DFT results

crystal & symmetry & method & cell volume per atom [A^3/atom] & lab value \\
\hline
Sr3Zn2Ga & P4/mmm & r²SCAN & 29.3 & - \\
C12H9BrN2 & P-1 & r²SCAN+rVV10 & 10.5 & volume = 10.86 Å³/atom (293 K, diffraction) \\
AgBF4 & Cmcm & r²SCAN & 13.3 & AgBF4 (Pnma): volume = 12.09 Å³/atom (diffraction) \\
YCu2As2O4Se2 & C2/m & r²SCAN & 16.5 & - \\